Q: What does MACE-MPA-0 (machine-learned potential) give for orthorhombic LaSc3 (space group Cmmm)?
A: The average volume per atom is 27.5 Å^3/atom.

Q: What does MACE-MPA-0 (machine-learned potential) give for tetragonal LaPtN (space group P4_2/mmc)?
A: The K0 is 106 GPa.

Q: What does GAM give for trigonal AgIrS2 (space group P-3m1)?
A: The elastic stiffness c11 is 154.5 GPa, the elastic stiffness c12 is 55.70 GPa, the elastic stiffness c13 is 55.27 GPa, the elastic stiffness c33 is 67.28 GPa and the elastic stiffness c44 is -4.43 GPa.

Task: estimate the GGA-PBEsol result for hexagonal NbIrGe (space group P-6m2).
Answer: elastic stiffness c13 108.4 GPa, elastic stiffness c33 431.0 GPa, elastic stiffness c44 95.17 GPa, ħω_p (directional average) 3.694 eV, intraband plasma frequency ωp (E ∥ ab) 3.896 eV and free-carrier plasma energy in the c direction 3.251 eV

Task: estimate the LDA result for BaCuBi (space group P-6m2).
Answer: formation enthalpy -0.56 eV atom⁻¹

Q: What does GGA-PBEsol give for monoclinic Ag2InAlS2Se2 (space group C2)?
A: The minimum optical phonon frequency ω_min at the Γ point (imaginary modes negative) is 16.64 cm⁻¹.

Task: estimate the HSE result for face-centered cubic Pt (+2% [111] uniaxial strain).
Answer: D(E) averaged from about 0.2 eV below to about 0.2 eV above EF 1.343 states/eV per atom and average Fermi velocity 5.251 10⁵ m/s

Q: What does LDA give for Sr2Ir3Ag (space group R-3m) (remark: doubtful: it includes the strain energy of another functional's geometry)?
A: The formation enthalpy is -0.17 eV atom⁻¹.

Task: estimate the r2SCAN+rVV10 result for hexagonal WTe2 (space group P-6m2).
Answer: a-axis lattice constant 3.535 Å, length of lattice vector c 7.843 Å, density ρ 8.590 g/cm³, mean nearest-neighbour (NN) spacing 2.722 Å and average distance d_avg from W to the 6 nearest atoms 2.722 Å
When WTe2 (orthorhombic, Pmn21) is measured, the density is 9.51 g/cm³.

Q: What does SevenNet-0 (machine-learned potential) give for tetragonal Zn4SnSiO8 (space group I-4)?
A: The Debye characteristic temperature from elastic data is 359.8 K.

Q: What does PET-OMat-S (machine-learned potential) give for Co3NiMn4 (space group Im-3m)?
A: The formation enthalpy is -0.06 eV atom⁻¹.

Q: What does r²SCAN give for L12 TaRh3 (-1.2% [001] uniaxial strain)?
A: The average volume per atom is 14.4 Å^3/atom.
As measured, unstrained TaRh3 (Pm-3m) has a volume of 14.38 Å³/atom (diffraction).